C6H8F5NS (P-1): theory against experiment

Volume. In the lab it is 10.81 Å³/atom (153 K, diffraction). Calculations give 9.74 Å³/atom with r²SCAN+rVV10.